Computed values

When unstrained NbS2 (3-layer polytype, R3m) is measured, the highest zone-centre phonon is 450 cm⁻¹ (Raman spectroscopy). Within r²SCAN+D3(BJ), 2H-NbS2 (P63/mmc) (+3% uniaxial strain along [11-20], other dimensions held) (remark: without LO-TO splitting) is found to have a maximum zone-center phonon frequency (no LO-TO splitting) of 392 cm^-1.
Br6 Cu1 Hf1 Li1 (R3) was studied in GGA-PBEsol, where its directionally averaged hole effective mass (harmonic mean) equals 1.505 m_e, its Hill shear modulus equals 5.89 GPa, its Hill Young's modulus EH equals 14.76 GPa and its highest zone-center phonon frequency of the computed cell equals 259.1 cm^-1.
Al1 B2 N3 (Imm2) (+1% (010) biaxial strain) was studied in r²SCAN, where its cell length a equals 2.751 Å, its b-axis lattice constant equals 8.143 Å, its c lattice constant equals 3.954 Å, its mass per unit volume equals 3.397 g/cm3, its average nearest-neighbor distance equals 1.617 Å and its minimum distance from N to its nearest neighbors equals 1.569 Å.
Within GGA-PBEsol, Au1 In3 Ni4 (P4/mmm) is found to have a N(E) within ~0.2 eV of EF of 0.528 states/eV per atom.
Within MACE-MPA-0 (machine-learned potential), Al2 Pt4 Sc1 Ti1 (P4/mmm) (remark: doubtful: it relaxed to a cell whose proportions differ from the given one's by over 8%; without LO-TO splitting) is found to have a maximum zone-center phonon frequency (no LO-TO splitting) of 299 cm^-1.
Measurements on Ti2N (I41/amd) find a volume of 12.58 Å³/atom (diffraction). dititanium nitride (Cmcm) was studied in r²SCAN, where its volume per atom equals 12 Å³/atom.
ZrNbAl4 (F-43m) (+0.5% biaxial strain in the (001) plane) was studied in GGA-PBEsol, where its volume per atom equals 17 Å³/atom.
Ca1 O2 Sr1 (I4₁/amd) was studied in LDA (remark: doubtful: it includes the strain energy of another functional's geometry), where its ΔE (vs. R-3m phase) equals 7.44 meV per atom.
Al1 B1 Ga4 Sb6 (P3m1) was studied in GGA-PBEsol, where its Hill shear modulus equals 32.56 GPa, its Hill Young's modulus EH equals 81.97 GPa, its elastic stiffness coefficient c11 equals 102.0 GPa, its elastic stiffness coefficient c12 equals 35.55 GPa, its elastic stiffness coefficient c13 equals 29.03 GPa and its elastic stiffness coefficient c33 equals 119.5 GPa.
Within HSE, layered hexagonal MgMoN₂ is found to have a calculated band gap Eg of 1.3 eV.
Within r²SCAN+rVV10, Cu1 Ir1 Ti1 (I4mm) is found to have a volume per atom of 14 Å³/atom.
Sn2CSi5 (Cmm2) was studied in MS0, where its enthalpy of formation equals 0.4 eV atom⁻¹.
Within PET-OMat-S (machine-learned potential), C1 Mo1 V1 (P2₁/m) is found to have a wavenumber of the lowest-lying optical phonon at the Brillouin zone centre (negative if imaginary) of 178.2 cm^-1.
Nb3 Zn1 (Pm-3n) was studied in BEEF-vdW, where its volume per atom equals 17 Å³/atom.
Sc1 Y1 Zr1 (I4mm) was studied in SevenNet-l3i5 (machine-learned potential), where its Hill shear modulus equals 13.35 GPa, its Hill Young's modulus EH equals 37.33 GPa, its elastic stiffness coefficient c11 equals 84.18 GPa, its elastic stiffness coefficient c12 equals 41.32 GPa, its elastic stiffness coefficient c13 equals 54.66 GPa and its elastic stiffness coefficient c33 equals 81.85 GPa.
Within MACE-MPA-0 (machine-learned potential), Fe1 Ga1 (P6/mmm) is found to have an elastic stiffness coefficient c44 of 58.88 GPa, a Poisson's ratio (Hill) of 0.277, a vL (polycrystal) of 5.615 km/s, a transverse elastic wave velocity in the polycrystal of 3.118 km/s and a Debye temperature (elastic) of 417.8 K.